Simulation summary

| Compound | Symmetry | Theory | Result | lab value |
|---|---|---|---|---|
| antifluorite dilithium selenide | - | AM05 | unit-cell edge length a 5.979 Å | a = 6.005 Å (antifluorite) |
| CsGeB3O7 | Pna21 | r2SCAN+D3 | unit-cell edge length a 9.538 Å; unit-cell edge length b 9.729 Å; unit cell dimension c 6.998 Å | a = 9.542, b = 9.823, c = 7.009 Å (293 K, diffraction, on the paper's own axes) |
| NaCl-type lutetium mononitride | - | B3LYP | unit-cell edge length a 4.797 Å | a = 4.76 Å |
| RbY(TeO3)2 | Pnma | PBEsol | unit-cell edge length a 13.568 Å; unit-cell edge length b 6.057 Å; unit cell dimension c 8.708 Å | a = 13.728, b = 6.041, c = 8.632 Å (298 K, diffraction, on the paper's own axes) |
| FeAl2O4 | Fd-3m | LAK | unit-cell edge length a 8.179 Å | a = 8.1 Å (spinel, 298 K) |
| RbBa2P5O15 | Pc | HSE06 | unit-cell edge length a 8.759 Å; unit cell dimension c 14.038 Å; β 128.57 ° | - |
| NaSmP2S6 | P21/c | optB86b-vdW | unit-cell edge length a 11.554 Å; unit-cell edge length b 7.306 Å; unit cell dimension c 11.023 Å; β 111.49 ° | - |
| V2GeC MAX phase | - | r2SCAN | unit-cell edge length a 3.003 Å; unit cell dimension c 12.023 Å | a = 3.003, c = 12.256 Å (powder XRD) |
| kesterite-type CZGSe | - | optB86b-vdW | unit-cell edge length a 5.630 Å; unit cell dimension c 11.163 Å | a = 5.608, c = 11.037 Å |
| hexagonal praseodymium sesquioxide | - | vdW-DF3-opt2 | unit-cell edge length a 3.883 Å; unit cell dimension c 6.045 Å | a = 3.851, c = 5.996 Å (hexagonal La2O3 type) |
| triclinic Cs2In2(Te4O10)(TeO3)2 | P-1, No. 2 | r2SCAN+D3 | unit-cell edge length a 5.811 Å; unit-cell edge length b 7.745 Å; unit cell dimension c 11.299 Å; angle between the b and c axes 79.53 °; β 89.38 °; γ 69.22 ° | - |
| orthorhombic MnGeO3 (manganese metagermanate) | Pbca, No. 61 | PBE0 | unit-cell edge length a 5.489 Å; unit-cell edge length b 19.312 Å; unit cell dimension c 9.323 Å | a = 5.477, b = 19.267, c = 9.248 Å (diffraction, on the paper's own axes) |
| vacancy-ordered double perovskite cesium hexaiodostannate(IV) | - | LDA | unit-cell edge length a 11.283 Å | a = 11.534 Å (10 K, time-of-flight neutron powder diffraction) |
| monoclinic TaCl3 (tantalum(III) chloride) | C2/m, No. 12 | rVV10 | unit-cell edge length a 6.204 Å; unit-cell edge length b 9.927 Å; unit cell dimension c 6.334 Å; β 106.56 ° | - |
| Sm-211 (BaSm2CuO5) | - | B3LYP | unit-cell edge length a 12.483 Å; unit-cell edge length b 5.807 Å; unit cell dimension c 7.437 Å | a = 12.405, b = 5.744, c = 7.283 Å (diffraction, on the paper's own axes) |
| UAl3 | Pm-3m | BLYP | unit-cell edge length a 4.349 Å | a = 4.278 Å (L12, X-ray diffraction) |
| antifluorite disodium selenide | - | optB88-vdW | unit-cell edge length a 6.798 Å | a = 6.81 Å (fluorite, X-ray diffraction) |
| orthorhombic Cr3B4 (chromium boride) | Immm, No. 71 | LDA | unit-cell edge length a 2.898 Å; unit-cell edge length b 2.859 Å; unit cell dimension c 12.830 Å | a = 2.949, b = 2.992 Å (powder, X-ray diffraction, on the paper's own axes) |
| FeSi-type rhenium monosilicide | - | r2SCAN0 | unit-cell edge length a 4.736 Å | a = 4.775 Å (FeSi type) |
| MnP-type palladium monogermanide | - | PBE0 | unit-cell edge length a 5.759 Å; unit-cell edge length b 3.563 Å; unit cell dimension c 6.228 Å | a = 5.8, b = 3.5 Å (powder, X-ray diffraction, on the paper's own axes) |
| orthorhombic La3CuO2S3 | Pnma, No. 62 | vdW-DF2 | unit-cell edge length a 14.473 Å; unit-cell edge length b 4.043 Å; unit cell dimension c 12.933 Å | a = 14.032, b = 3.934, c = 12.521 Å (diffraction, on the paper's own axes) |
| monoclinic KCu4AsS4 | P21, No. 4 | PBE+D3 | unit-cell edge length a 6.433 Å; unit-cell edge length b 6.293 Å; unit cell dimension c 9.436 Å; β 102.03 ° | - |
| α-KLuW | - | HSE06+D3 | unit-cell edge length a 10.540 Å; unit-cell edge length b 10.195 Å; unit cell dimension c 7.417 Å; β 130.75 ° | a = 10.576, b = 10.214, c = 7.487 Å (single crystal, single-crystal X-ray diffraction, on the paper's own axes) |
| bertrandite Be4Si2O7(OH)2 | - | vdW-DF3-opt2 | unit-cell edge length a 8.712 Å; unit-cell edge length b 15.160 Å; unit cell dimension c 4.575 Å | a = 8.713, b = 15.268, c = 4.568 Å (diffraction, on the paper's own axes) |